PBEsol run on ordered Rb₁.₅Li₀.₅O (space group Pn3̄m) finished: conduction-band effective mass = 0.38 mₑ
r2SCAN run on NbO₂, two-dimensional crystal finished: electronic DOS in a window of about ±0.2 eV centered on the Fermi energy = 0.724 states/eV per atom
PET-OMat-S (machine-learned potential) run on Au₆BSi₂ (space group P6̄2m) finished: V/N = 17.3 Å^3/atom
r2SCAN run on ordered Sn₀.₅Si₀.₅O₂ (space group Pmmm), at 5 GPa finished: length of lattice vector a = 2.936 Å, unit-cell parameter b = 6.299 Å, length of lattice vector c = 6.413 Å, volumetric mass density = 5.903 g/cc, mean NN distance = 1.861 Å
PBEsol run on AgAl (space group P6₃/mmc) finished: ρλ figure of merit for basal-plane transport = 9.380 10⁻¹⁶ Ω m², ρ_0λ along c = 11.10 10⁻¹⁶ Ω m²
SevenNet-l3i5+D3(BJ) (machine-learned potential) run on W3MoS4Se4 (space group Cm), -0.8% biaxial strain in the (100) plane finished: E_strain = 1.723 meV/atom, mean biaxial stress (tension positive) = -1.868 GPa
GW (G₀W₀@PBE) run on diamond (C), -1.5% biaxial strain in the (111) plane finished: calculated bandgap = 5.42 eV [experimental value: unstrained C (diamond, Fd-3m): band gap = 5.47 eV (300 K)]
PBEsol run on alpha-TeO₂ (space group P4₁2₁2) finished: conduction-band effective mass = 0.88 mₑ
rev-vdW-DF2 run on CrSBr (space group Pmmn), spins alternating (010) planes finished: V/N = 21.9 Å^3/atom
r2SCAN run on La₂NP (space group R3̄m) (remark: doubtful) finished: electronic DOS in a window of about ±0.2 eV centered on the Fermi energy = 0.046 states/eV per atom
LDA run on ordered Mo₀.₂₅W₀.₇₅ (space group Fm3̄m) (remark: doubtful: the k-mesh, or the interpolation on it, may be too coarse) finished: density of states at the Fermi level = 0.534 states/eV per atom, Fermi-surface average of v_F = 5.007 10⁵ m/s
PBE run on Au₃As (space group Pm3̄m) finished: V/N = 18.7 Å^3/atom
MACE-MPA-0 (machine-learned potential) run on ordered PbHf₀.₅Zr₀.₅O₃ (space group P4/mmm) (remark: without LO-TO splitting) finished: highest-frequency Γ mode without LO–TO splitting = 740 cm⁻¹
PW91 run on BaNi₂N₂O₈ (space group R3̄) finished: maximum local spin moment = 1.465 μ_B
PBE+D3(BJ) run on ZrPCl (space group P3m1) finished: c13 = 9.16 GPa, c33 = 41.56 GPa, c44 = 10.23 GPa, polycrystalline Poisson's ratio ν (Hill average) = 0.230
PBEsol run on Al2Ga2P2AsSb (space group Cm) (remark: doubtful) finished: conduction-band effective mass = 0.14 mₑ
GFN1-xTB (tight binding) run on GaAl2P3 (space group Cm), +4.5% uniaxial strain along [001], other dimensions held finished: E_strain = 18.21 meV/atom, applied uniaxial stress (σ > 0 for tension) = 5.664 GPa
GW (G₀W₀@PBE) run on Cu₂CN₂ (space group I4/mmm), -2.25% biaxial strain in the (100) plane finished: calculated direct gap E_g,dir = 2.023 eV
HSE06 run on TiSiO₄ (space group P2), -3.6% uniaxial strain along [010], other dimensions held finished: calculated direct gap E_g,dir = 5.388 eV
PBE run on cubic perovskite CsHgCl₃, -0.75% uniaxial strain along [110] (remark: without LO-TO splitting) finished: highest-frequency Γ mode without LO–TO splitting = 194 cm⁻¹
PBEsol run on TiTa₂CN₂ (space group P6̄m2), on the lattice of TiW2CN2 (remark: doubtful) finished: maximum local spin moment = 0.276 μ_B
PW91 run on AuCu₂AsTe₄ (space group P4̄2m) finished: calculated bandgap = 0.00 eV
CHGNet 0.3.0 (machine-learned potential) run on InN (space group Pa3̄) (remark: without LO-TO splitting) finished: highest-frequency Γ mode without LO–TO splitting = 460 cm⁻¹ [experimental value: InN (F-43m): highest zone-centre phonon = 457 cm⁻¹ (film, Raman scattering)]
PBEsol run on InGa₂B₂N₅ (space group I4̄m2) finished: c13 = 162.7 GPa, c33 = 421.5 GPa, c44 = 145.0 GPa, polycrystalline Poisson's ratio ν (Hill average) = 0.262, polycrystalline longitudinal sound velocity = 8.154 km s⁻¹, S-wave velocity of the polycrystalline material = 4.631 km s⁻¹